Compound & Space group & experiment & Method & Remark & Result \\
\hline
SrZr(AsO4)2 & P-3m1 & - & r2SCAN meta-GGA & - & modulus of rigidity (G) 38.1 GPa; Young's modulus (Y) 97.6 GPa; Poisson's ratio ν 0.28; ρ 4.15 g/cm^3; bulk modulus of elasticity 70.4 GPa; elastic anisotropy index Aᵁ 1.2 \\
SrCuScTe$_{2}$S & Cmcm & - & r2SCAN meta-GGA & - & energy separation between the two highest valence bands 0.10 eV \\
FeCoIrGa & F$\bar{4}$3m & - & r2SCAN meta-GGA & - & interband part of Im ε(ω) at a photon energy of 0.5 eV 15; interband part of Im ε(ω) at a photon energy of 0.75 eV 11; interband part of Im ε(ω) at a photon energy of 1 eV 9.3; interband part of Im ε(ω) at a photon energy of 1.25 eV 6.0; interband part of Im ε(ω) at a photon energy of 1.5 eV 13; interband part of Im ε(ω) at a photon energy of 2 eV 32 \\
Cs$_{2}$CuI$_{2}$Cl$_{4}$ & I4/mmm & - & r2SCAN+rVV10 shifted to the HSE06 gap & - & static refractive index n(0) 2.06; ε$_{inf}$ 4.26; real part of the complex refractive index at 589 nm 2.29; Δn (long-wavelength limit) 0.380; birefringence (λ = 589 nm) 0.480; direct-transition absorption onset at α = 1 × 10⁴ cm⁻¹ 2.23 eV \\
CsGeS4Sc & P21/m & - & r2SCAN+rVV10 & - & mean atoms-in-molecules (AIM) basin volume for Cs 37.7 Å3; mean atoms-in-molecules (AIM) basin volume for Sc 10.8 Å3; mean atoms-in-molecules (AIM) basin volume for Ge 11.8 Å3; mean atoms-in-molecules (AIM) basin volume for S 30.1 Å3 \\
Mg3As2 & Ia-3 & - & r2SCAN meta-GGA & - & number of electrons in occupied 4s states per As atom 1.8; As 4s-band center vs. VBM (occupied states) -9.90 eV; number of electrons in occupied 4p states per As atom 5.1; As 4p-band center vs. VBM (occupied states) -1.72 eV \\
CaCo$_{2}$BP & I4mm & - & r2SCAN meta-GGA & metallic, and in good metals electrons carry most of the heat & electronic heat conductivity λ$_{e}$ at 300 K by the Wiedemann–Franz–Lorenz law 43 W m-1 K-1; K/μ 1.31; longitudinal sound velocity v$_{L}$ 6.54 km/s; transverse speed of sound 4.03 km/s; mean sound velocity v$_{m}$ 4.44 km/s; Debye temperature 556 K; minimal lattice thermal conductivity (k$_{min}$) 1.4 W m-1 K-1 \\
RbKBr$_{2}$ & P4/mmm & - & r2SCAN+rVV10 & - & effective mass of electrons 0.39 m0 \\
Fr$_{2}$NiPo$_{2}$ & Immm & - & r2SCAN+rVV10 & - & V$_{zz}$(Po) -54.1 ×10²¹ V/m²; Po-site field-gradient asymmetry parameter 0.09 \\
CaMg$_{5}$Rh$_{2}$ & Immm & - & r2SCAN meta-GGA & - & real part of the relative permittivity at 633 nm -11; imaginary part of the dielectric constant at a wavelength of 633 nm 12 \\
LaPdPt$_{2}$Ga$_{2}$ & P$\bar{3}$m1 & - & r2SCAN meta-GGA & - & unscreened free-electron (Drude) plasma energy 4.82 eV; unscreened plasma energy (minimum over polarisation directions) 2.93 eV; energy of the lowest-lying plasmon 12.37 eV; negative of the ratio of the real to the imaginary part of the permittivity at 633 nm 0.27; total solar absorptance of an opaque surface 37 %; T$_{vis}$ of a 10 nm film 29 % \\
SrNi$_{2}$Ga$_{2}$ & I4/mmm & - & r2SCAN meta-GGA & - & ρλ along the worst axis 15.2 ×10⁻¹⁶ Ω m² \\
Mg2AuSn & P4/mmm & - & r2SCAN meta-GGA & - & elastic constant C$_{11}$ 92.0 GPa; elastic constant C$_{12}$ 49.0 GPa; elastic constant C$_{13}$ 52.4 GPa; elastic constant C$_{33}$ 67.7 GPa; elastic constant C$_{44}$ 9.2 GPa; elastic constant C$_{66}$ 24.7 GPa \\
ZnNiFeO(PO$_{4}$)$_{2}$ & Pnma & - & HSE06 hybrid DFT & - & calculated electronic band gap 1.1 eV \\
C$_{6}$H$_{11}$NO$_{4}$ & C2 & volume = 8.92 Å³/atom (292 K, diffraction) & r2SCAN+rVV10 & - & volume 8 Å3/atom \\
PtPS & Pbcn & - & r2SCAN+rVV10 & - & electron mass parallel to the c-axis 0.60 m0; electron effective mass along [010] 1.3 m0; electron mass parallel to the a-axis 3.5 m0 \\